| crystal | symmetry | system | functional | remark | result | measured |
|---|---|---|---|---|---|---|
| VCoSi | F-43m | - | PBEsol | - | calculated widest gap near the Fermi level 0.544 eV; calculated gap between filled and empty levels 0.544 eV | - |
| PbGePBr | Pmn2$_1$, No. 31 | Al-on-Ge substitution (AlGe), 12.5% Al doping | rev-vdW-DF2 | - | calculated widest gap near the Fermi level 0.268 eV; calculated gap between filled and empty levels 0.000 eV | - |
| ordered YSc$_{0.5}$In$_{0.5}$N$_2$(010) surface | C2/m, No. 12 | 8.4 Å thick film | r2SCAN+D3(BJ)-ATM | - | ionization potential 3.49 eV | - |
| rocksalt BaSe(001) surface | Fm$\bar{3}$m, No. 225 | 16.4 Å thick film | HSE06@PBE | - | electron affinity 2.16 eV | BaSe (cubic, Fm-3m): electron affinity = 0.95 eV (298 K) |
| ordered ZnS$_{0.4}$Se$_{0.6}$(100) surface | I$\bar{4}$m2, No. 119 | 8.0 Å thick film | PBE | - | calculated smallest direct gap 1.967 eV | ZnS0.4Se0.6 (alloy, F-43m): band gap = 2.83 eV (film, optical transmittance) |
| ordered Mg$_{0.4}$Zn$_{0.6}$Te(010) surface | R3m, No. 160 | 8.7 Å thick film | r2SCAN+D4 | - | surface energy 0.38 J/m² | - |
| AlAg | R$\bar{3}$m, No. 166 | neutral antisite Ag on the Al sublattice (AgAl), 32-site supercell, μ_Ag at the Ag-rich limit | SevenNet-l3i5 (machine-learned potential) | - | formation energy -0.26 eV | - |
| CdInAlO4 | R3m | Pb substituting for Al, 1 in 4 | vdW-DF2 | doubtful | net spin moment of the cell 0.112 μB; largest spin moment on one atom 0.024 μB | - |
| In$_2$ZnSe$_4$ | I$\bar{4}$, No. 82 | neutral In vacancy (VIn) (site 2 of 2), 35-atom supercell at -1% equibiaxial strain parallel to (001), pure elements as reservoirs | PBEsol | - | formation energy 3.28 eV | - |
| chalcopyrite SnZnSb$_2$ | - | In-on-Sn substitution (InSn), 1 out of 8 | PBEsol | - | substitution energy -0.01 eV | - |
| TiGeO$_4$ | Cmmm, No. 65 | N-on-O substitution (NO) (next to 2 Ge and 1 Ti), 6.25% N doping | r2SCAN | doubtful | largest spin moment on one atom 0.619 μB | - |
| Hf3TiSSe7 | Cm | sheet, 2 layers | MACE-MPA-0+D3(BJ) (machine-learned potential) | - | cleavage energy 0.51 J/m² | - |
| Al$_5$Cu$_4$Ag(010) surface | Cm, No. 8 | 8.2 Å thick film | r2SCAN | - | density of states within about 0.2 eV of the Fermi level 0.321 states/eV per atom | - |
| ordered Al$_{0.75}$In$_{0.25}$P$_{0.5}$Sb$_{0.5}$ | Cm, No. 8 | - | PBE | - | density 3.921 g/cm³; mean distance to the nearest neighbour 2.491 Å; lattice constant a 13.98 Å; lattice constant b 4.224 Å; lattice constant c 7.296 Å; β of the conventional cell 99.73 ° | - |
| CaF2 | Fm-3m | - | r2SCAN | - | calculated band gap 7.74 eV | band gap = 12.0 eV (298 K) |
| ZnGePAs(11$\bar{2}$0) surface | R3m, No. 160 | 8.0 Å thick film | PBE | - | mean distance to the nearest neighbour 2.383 Å; distance between the film's outermost nuclei 7.034 Å; shortest distance between two atoms 2.354 Å | - |
| ordered In$_{0.5}$Al$_{0.5}$As$_{0.375}$Sb$_{0.625}$ | Cm, No. 8 | neutral As vacancy (VAs) (site 2 of 3), 48-atom supercell | PBEsol | - | mean outward shift of the defect site's first shell of neighbours -0.101 Å; largest shift of a host atom 0.831 Å | - |
| Al$_2$MgSiO$_6$ | P$\bar{3}$m1, No. 164 | neutral antisite Mg on the Si sublattice (MgSi), 40-atom simulation cell, with respect to the elemental phases | PBE+D3(BJ) | - | formation energy 2.29 eV | - |
| GeSe$_2$(110) surface | I$\bar{4}$2d, No. 122 | 8.6 Å thick film | PBE | - | ionization potential 6.11 eV | - |
| CaPd2Ge2 | I4/mmm | (100) surface, 8.7 Å film | LDA | doubtful: it includes the strain energy of another functional's geometry | surface energy 1.20 J/m² | - |
| Ti$_3$WC$_4$ | R$\bar{3}$m, No. 166 | - | PBE | - | formation energy -0.70 eV per atom | - |
| ordered Sn$_{0.5}$Ge$_{0.5}$ | Imm2, No. 44 | As-on-Ge substitution (AsGe) (site 3 of 5), 1 out of 15 | r2SCAN+rVV10 | doubtful: it includes the strain energy of another functional's geometry | substitution energy 0.22 eV | - |
| GeSb(001) surface | Fm$\bar{3}$m, No. 225 | 8.6 Å thick film | PBEsol | - | surface energy 0.43 J/m² | - |
| TiNbO4 | Cmmm | - | LDA | - | density of states within about 0.2 eV of the Fermi level 0.594 states/eV per atom | - |
| Co$_9$S$_8$ | I4/mmm, No. 139 | - | LAK | - | density of states within about 0.4 eV of the Fermi level 0.451 states/eV per atom | - |
| Pt$_2$SnS$_2$Se$_4$ | C2, No. 5 | sheet, 1 monolayer | r2SCAN | - | ionization potential 6.27 eV | - |
| ordered PbTe$_{0.25}$Se$_{0.75}$ | Pm$\bar{3}$m, No. 221 | neutral H in an interstitial position (H$_\text{i}$), 32-atom supercell | AM05 | - | calculated gap between filled and empty levels 0.000 eV | - |
| MoSnS$_4$ | Cm, No. 8 | sheet, 2L | LDA | - | density of states within about 0.2 eV of the Fermi level 0.329 states/eV per atom | - |
| Ta$_4$BC | I422, No. 97 | - | PBEsol | - | volume 13.0 Å³ per atom | - |
| Pd$_4$S | P$\bar{4}$2$_1$c, No. 114 | - | PBE | - | volume 15.2 Å³ per atom | - |
| Y2ScAlN4 | P2/m | neutral N vacancy (next to 1 Al, 2 Sc and 3 Y), 32-atom cell, from the pure elements | TPSS | doubtful: it includes the strain energy of another functional's geometry | formation energy 3.35 eV | - |
| Ba2SrP2O8 | R-3m | neutral He interstitial, 26-atom cell, from the pure elements | SCAN | doubtful: it includes the strain energy of another functional's geometry | formation energy 1.15 eV | - |